Calculated properties

## B1 thallium chloride
MACE-MPA-0 (machine-learned potential) results
mean atomic volume: 35 A^3/atom
measured: TlCl (Pm-3m): volume = 29.68 Å³/atom (diffraction)

## Mo2W3 (No. 69), under biaxial strain of -2% in the (001) plane
PBEsol results
mean atomic volume: 15 A^3/atom

## pyrite-type ruthenium diselenide
PBE results
mean atomic volume: 18 A^3/atom
measured: volume = 17.41 Å³/atom (diffraction)

## strontium hafnate (SrHfO3) (No. 62)
r2SCAN results
mean atomic volume: 14 A^3/atom

## NiPt2CoSi4 (No. 6), -1% uniaxial strain parallel to [001]
MACE-MPA-0 (machine-learned potential) results
mean atomic volume: 14 A^3/atom

## Cd2SSe (No. 160)
vdW-DF2 results
mean atomic volume: 29 A^3/atom

## NbTaC2 (No. 187)
PBE results
mean atomic volume: 13 A^3/atom

## Sn2Ba2Se3S (No. 139), under 1 GPa
LDA results
mean atomic volume: 29 A^3/atom

## titanium dioxide (TiO2) (No. 152), +0.5% uniaxial strain parallel to [11-20]
rigid-ion Morse (force field) results
mean atomic volume: 19 A^3/atom
measured: unstrained TiO2 (P42/mnm): volume = 10.39 Å³/atom (diffraction)

## Zn2Pb2SSe3 (No. 6)
r2SCAN results
mean atomic volume: 27 A^3/atom

## 24R-silicon carbide, under biaxial strain of +1.6% in the (10-10) plane
PET-MAD-S 1.6 (machine-learned potential) results
mean atomic volume: 11 A^3/atom
measured: unstrained SiC (24-layer polytype, R3m): volume = 10.37 Å³/atom (diffraction)

## ZrSi3O8 (No. 21)
SevenNet-l3i5+D3(BJ) (machine-learned potential) results
mean atomic volume: 10 A^3/atom

## NaPd2 (No. 194)
PET-MAD-S 1.6 (machine-learned potential) results
mean atomic volume: 18 A^3/atom

## ZnTe (P63mc), +2% biaxial strain in the (0001) plane
LDA results
mean atomic volume: 29 A^3/atom
measured: unstrained ZnTe (F-43m): volume = 28.08 Å³/atom (diffraction)

## WTiC (No. 156), under 2.5 GPa
PET-MAD-S 1.6 (machine-learned potential) results
mean atomic volume: 12 A^3/atom

## GaInP2 (No. 166)
PBE results
mean atomic volume: 19 A^3/atom